Calculated properties

CdSnO2 (P21/m); HSE06@PBE; calculated VBM–CBM gap: 1.21 eV
InGaSe3 (P63/mmc); LAK; calculated VBM–CBM gap: 0.00 eV
ordered Mg0.25Zn0.75O (P3m1), -1% biaxial strain parallel to (0001); HSE06@PBE; calculated VBM–CBM gap: 3.00 eV; vs lab value: Mg0.25Zn0.75O (alloy, wurtzite, P63mc): band gap = 3.8 eV (film, 300 K, optical absorption)
LaInBi (I41md); AM05; calculated VBM–CBM gap: 0.00 eV
MnFeAlAs (P21); PBEsol; calculated VBM–CBM gap: 0.00 eV
Sb3In2GaSe6Te3, 2D sheet; HSE06; calculated VBM–CBM gap: 0.89 eV
HfSi5Ge6 (C2); HSE06@PBE; calculated VBM–CBM gap: 0.92 eV
Sb2Te3, 2D sheet, biaxially strained in plane by +3%; HSEsol; calculated VBM–CBM gap: 0.71 eV
ordered WS1.25Se0.75 (Pm), +3% (001) biaxial strain, out-of-plane dimension fixed; PBE+D3(BJ); calculated VBM–CBM gap: 0.60 eV
cubic K3Bi (Fm-3m), [110] axis strained uniaxially by +1%; PBE0; calculated VBM–CBM gap: 1.36 eV
Mg2C2O3Se3 (C2), on the lattice of Mg2C2O3S3; PBE; calculated VBM–CBM gap: 2.11 eV
ordered Nb0.5Ta0.5N (P-6m2), P-6m2 site ordering, fraction of unlike pairs = 25%; LAK; calculated VBM–CBM gap: 0.00 eV
Ba2BiSbO6 (Fm-3m), [111] axis strained uniaxially by +2%; r²SCAN+rVV10; calculated VBM–CBM gap: 1.93 eV
FeS2 (Pnnm), fixed FeSe2 cell; HSE03; calculated VBM–CBM gap: 2.04 eV
BaSrHfSnO6 (Pmmm); HSE06@PBE; calculated VBM–CBM gap: 5.29 eV
PdNiAuAg (Cm); r2SCAN; calculated VBM–CBM gap: 0.00 eV
Mn3Ir (P63/mmc), +2.4% (10-10) biaxial strain, out-of-plane dimension fixed; PBE; calculated VBM–CBM gap: 0.00 eV; vs lab value: unstrained Mn3Ir (L12 (AuCu3 type), Pm-3m): band gap = 0 eV (metallic, no gap)
Sr2ScBiO6 (P4/mmm), on the lattice of Sr2ScNbO6; LDA; calculated VBM–CBM gap: 0.00 eV
3R-MoSe2 (R3m); HSE06; calculated VBM–CBM gap: 1.33 eV; vs lab value: MoSe2 (3-layer polytype, R3m): optical gap = 1.4 eV (nanostructure, 2 layers, 4 K, photoluminescence)
ordered Ba0.5Ca0.5TiO3 (P4mm), -3% biaxial strain parallel to (001); MS2; calculated VBM–CBM gap: 2.02 eV
TiSiC2 (P63mc), +3% biaxial strain in the (0001) plane; PBEsol; calculated VBM–CBM gap: 1.06 eV
ordered WS0.5SeTe0.5 (Cm), +2.4% shear deformation between [001] and [010]; optB88-vdW; calculated VBM–CBM gap: 0.84 eV
WPbSi2O8 (Pm); PBE; calculated VBM–CBM gap: 0.49 eV
In2GeSiO7 (Cm); PBE0@PBE; calculated VBM–CBM gap: 4.77 eV
ScBiGa2O6 (R3); GW (G0W0@PBE); calculated VBM–CBM gap: 3.95 eV
α-cristobalite GeO2 (P41212), +1.6% biaxial strain parallel to (110); HSE06@PBE; calculated VBM–CBM gap: 5.30 eV; vs lab value: unstrained GeO2 (rutile, P42/mnm): band gap = 4.68 eV
BaSnO2 (P4mm); PBE0@PBE; calculated VBM–CBM gap: 1.92 eV
Ir2PtNiSi4 (Pm), +2.4% biaxial strain parallel to (100); PBE; calculated VBM–CBM gap: 0.00 eV
PbSi2CGe2 (Imm2); TPSS; calculated VBM–CBM gap: 0.00 eV
ScGaP2O8 (P-4), -2% biaxial strain in the (001) plane; r2SCAN; calculated VBM–CBM gap: 5.73 eV
Zn2SSe (P3m1), +1.6% biaxial strain in the (0001) plane, other dimensions held; r2SCAN; calculated VBM–CBM gap: 1.98 eV
ordered Si0.5Ge0.5 (P21/m), +2.4% biaxial strain parallel to (001); GFN1-xTB (tight binding); calculated VBM–CBM gap: 0.16 eV; vs lab value: Si0.5Ge0.5 (alloy, amorphous): optical gap = 1.43 eV (film, hydrogenated a-Si,Ge:H, about 50 at.% Ge, magnetron sputtered, Tauc plot)